crystal & space group & case & method & remark & result & experiment \\
\hline
WMoSe$_{4}$ & No. 187 & (0001) in-plane biaxial strain of +3.6% & r2SCAN+rVV10 & - & calculated E$_{g}$^dir 1.049 eV & unstrained WMoSe4 (alloy, P63/mmc): smallest direct gap = 1.56 eV (optical absorption at room temperature) \\
Co$_{2}$Al$_{5}$ & No. 12 & (100) in-plane biaxial strain of +1.6% & DFT (LDA) & - & DOS within ~0.2 eV of E$_{F}$ 0.428 states/eV per atom; E$_{strain}$ 5.563 meV atom⁻¹; avg. in-plane stress (+ = tension) 4.088 GPa & - \\
HfVTiO$_{6}$ & No. 156 & - & DFT-PBEsol & doubtful: it includes the strain energy of another functional's geometry & formation energy per atom -2.95 eV/atom & - \\
NaZnP & No. 186 & - & PET-MAD-S 1.6 (machine-learned potential) & - & Voigt–Reuss–Hill shear modulus 21.47 GPa; E$_{VRH}$ 54.77 GPa; single-crystal elastic constant C11 127.5 GPa; single-crystal elastic constant C12 31.95 GPa; single-crystal elastic constant C13 7.92 GPa; single-crystal elastic constant C33 54.75 GPa & - \\
Al$_{2}$CTe & No. 160 & uniaxial [1-100] strain of -1% & DFT-PBEsol & - & V/N 18.8 Å^3/atom & - \\
Li$_{4}$AsH & No. 88 & uniaxial [001] strain of -1.5% & r2SCAN+D3(BJ)-ATM & - & E$_{strain}$ 0.701 meV atom⁻¹; uniaxial stress (tension positive) -1.010 GPa & - \\
Ti$_{3}$Zn & No. 25 & - & DFT-PBEsol & - & lattice parameter a 2.777 angstrom; b 4.656 angstrom; length of lattice vector c 4.887 angstrom; theoretical density 5.493 g/cm³; average nearest-neighbor distance ⟨d$_{NN}$⟩ 2.765 angstrom & - \\
Co$_{2}$Cu & No. 164 & - & DFT-PBE & - & DOS within ~0.2 eV of E$_{F}$ 0.711 states/eV per atom; average v$_{F}$ 3.837 10⁵ m/s; spin polarization near the Fermi level -53.81 %; largest single-site spin moment (m$_{max}$) 1.616 μB & - \\